Crystal  Symmetry  Case  Functional  Remark  Mean atomic volume [A^3/atom]  experimental value
NaAgSe  #67  -  GGA-PBEsol  -  26.7  -
Cu4Cd2Ge2SeSTe6  Cm  +3% biaxial strain in the (001) plane  HSE  -  27.9  -
SrPdO3  P63/mmc  -  r²SCAN  -  13.5  -
YNi<sub>4</sub>SnAl<sub>2</sub>  #166  -  MACE-MPA-0 (machine-learned potential)  -  15.8  -
Mg<sub>3</sub>BN<sub>3</sub>  #123  +1% biaxial strain in the (001) plane  r²SCAN  -  10.8  unstrained Mg3BN3 (P63/mmc): volume = 12.46 Å³/atom (diffraction)
W2NbTiC3  Cm  -  r²SCAN  -  11.6  -
gamma-N  -  -  PET-MAD-S 1.6+D3(BJ) (machine-learned potential)  -  21.6  -
CaCuFeGe<sub>2</sub>  #119  -1.2% biaxial strain in the (001) plane  GGA-PBEsol  not the ground state  16.6  -
C<sub>7</sub>H<sub>5</sub>ClO<sub>2</sub>  #4  -  r2SCAN+D3(BJ)  -  10.4  volume = 11.10 Å³/atom (298 K, diffraction)
NiPt3  P4/mmm  -  EAM (force field)  not the ground state  13.9  -
B<sub>6</sub>As<sub>5</sub>Sb  #8  +1% biaxial strain in the (001) plane  GGA-PBEsol  -  14.5  -
NbHfPb2O6  Fm-3m  -  GGA-PBEsol  -  13.6  -
Ag<sub>5</sub>Au<sub>2</sub>  #12  -2% biaxial strain in the (100) plane  r²SCAN  -  17.2  -
CoPt2Ni8  C2/m  -0.5% biaxial strain in the (010) plane  EAM (force field)  -  11.3  -
IrCuS4  Cmmm  -  HSE  doubtful: it relaxed to a cell whose proportions differ from the given one's by over 8%  18.9  -
VAlO<sub>3</sub>  #194  -  MACE-MPA-0 (machine-learned potential)  -  10.0  -
Be2SnPbAs4  I-4  at 2 GPa  PET-MAD-S 1.6 (machine-learned potential)  -  22.2  -
Sr<sub>2</sub>SnGeP<sub>4</sub>  #82  -  HSE  -  26.0  -
Ba<sub>4</sub>Ge<sub>2</sub>N<sub>4</sub>Br<sub>2</sub>ICl  #1  -  HSE  -  29.1  -
antiperovskite Ca3SnO  Pm-3m  -1.5% uniaxial strain along [111]  WC  -  21.6  unstrained Ca3SnO (Pm-3m): volume = 22.59 Å³/atom (diffraction)
Ta6Mo  I4/mmm  -3% biaxial strain in the (110) plane  GGA-PBEsol  -  16.8  -
Y3Co2In4  P-6  -  GGA-PBEsol  -  20.8  -
Sc<sub>2</sub>HfZr<sub>2</sub>Co<sub>2</sub>  #1  -1% uniaxial strain along [100]  PET-OMat-S (machine-learned potential)  -  19.4  -
TiTa<sub>2</sub>Mo<sub>5</sub>  #139  +0.8% uniaxial strain along [110]  PET-MAD-S 1.6 (machine-learned potential)  -  16.3  -
CrO2  R3m  -  rev-vdW-DF2  -  9.6  CrO2 (P42/mnm): volume = 9.50 Å³/atom (diffraction)
Nb<sub>2</sub>Ta<sub>4</sub>Mo<sub>3</sub>  #164  -  GGA-PBEsol  -  16.7  -
HfMnCoPt  #47  -  r²SCAN  doubtful: it relaxed to a cell whose proportions differ from the given one's by over 8%  15.5  -
L10 NbIr  -  -  GGA-PBEsol  -  15.5  volume = 15.67 Å³/atom (diffraction)
Hf<sub>2</sub>CS MAX phase  -  -  GGA-PBEsol  -  14.4  -
VW<sub>2</sub>Si<sub>6</sub>  #71  +1.6% uniaxial strain along [100]  MACE-MPA-0 (machine-learned potential)  -  13.4  -
Cs<sub>2</sub>NpCl<sub>6</sub>  #225  -  PBEsol+U  -  32.7  -
Al<sub>4</sub>B<sub>3</sub>As<sub>7</sub>  #44  -  PET-OMat-S (machine-learned potential)  -  19.1  -